Simulation summary

Hf2HgN (Cmcm) by r2SCAN meta-GGA => volume per atom 16 Å³ per atom
TiVIr2 (Cmcm) by r2SCAN meta-GGA => volume per atom 14 Å³ per atom
copper antimony disulphide (Pnma) by HSE06 hybrid DFT => volume per atom 23 Å³ per atom [experiment: volume = 20.70 Å³/atom (diffraction)]
Pb4TeBr6 (Cm) by r²SCAN+rVV10 => volume per atom 31 Å³ per atom
Ga2GeS (I-42d) by r²SCAN+rVV10 => volume per atom 22 Å³ per atom
Ba5Sc6O14 (Cmc21) by r2SCAN meta-GGA => volume per atom 18 Å³ per atom
LaPdGe2 (Cmcm) by r2SCAN meta-GGA => volume per atom 21 Å³ per atom
Hg7In32CrSe24 (P1) by r²SCAN+rVV10 => volume per atom 28 Å³ per atom
Ti3GeC (Cmcm) by r2SCAN meta-GGA => volume per atom 14 Å³ per atom
Bi3SeCl7 (P3m1) by vdW-DF-cx => volume per atom 31 Å³ per atom
Sc2Ni6Si (C2/m) by r2SCAN meta-GGA => volume per atom 13 Å³ per atom
body-centered cubic trisilver phosphate by r²SCAN+rVV10 => volume per atom 13 Å³ per atom [experiment: volume = 13.68 Å³/atom (diffraction)]